First-principles data

Within HSE06@PBE, a two-dimensional (2D) nanosheet of ZrSSe (in-plane εxx = εyy = +0.8%) is found to have a computed Eg (direct) of 2.343 eV.
Within GGA-PBE, CuAl₂ (I4/mmm) is found to have a lowest q = 0 optical phonon frequency ν_opt (minus sign if imaginary) of 161.2 cm^-1.
ordered Zn₂Sn₀.₅Si₀.₅O₄ (I-4) (in the unit cell of Zn₄GeSiO₈) was studied in GGA-PBEsol, where its average nearest-neighbor distance equals 1.828 Å and its average nearest-neighbor distance at the 4-coordinate Sn site equals 1.935 Å.
Ge6SeTe5 (Cm) (-1% biaxial strain in the (001) plane) was studied in GGA-PBEsol, where its volume equals 25.1 Å³ per atom.
HgPdO₂ (Pmna) was studied in HSE06@PBE, where its computed band gap equals 1.15 eV.
Within r²SCAN, AgNi₂BiO₄ (C2/m) is found to have a maximum local spin moment of 1.550 Bohr magnetons.
Within rVV10, AlNbZr2H6 (Amm2) (at 1.5 GPa) is found to have a calculated density of 5.030 g/cm3, an average nearest-neighbor distance of 1.978 Å and an average nearest-neighbor distance at the 8-coordinate Al site of 2.265 Å.
Within MACE-MPA-0 (machine-learned potential), Cu₂ZnTiS₄ (Pmn2₁) is found to have an isotropic shear modulus μ (Hill approximation) of 22.34 GPa, a Hill-averaged Young's modulus of 60.49 GPa and an E − E(I-42m) of 2.00 meV/atom.
In experiments on C (phase not stated) at ambient pressure, the band gap is 5.4 eV. Within GW (G0W0 from PBEsol), hexagonal diamond (C) (at a pressure of 8 GPa) is found to have a computed band gap of 4.40 eV.
Experimentally, FeB (Pnma) has a volume of 8.23 Å³/atom (300 K, diffraction). Within GGA-PBE, β-FeB (Pnma) is found to have a volume of 8.0 Å³ per atom.
Within GGA-PBEsol, TiBiSc₂O₆ (R3) is found to have a heat of formation of -2.83 eV per atom.
As measured, GeTe (R3m) has a band gap of 0.6 eV (distorted rock salt). rhombohedral GeTe was studied in HSE06@PBE, where its computed band gap equals 0.65 eV.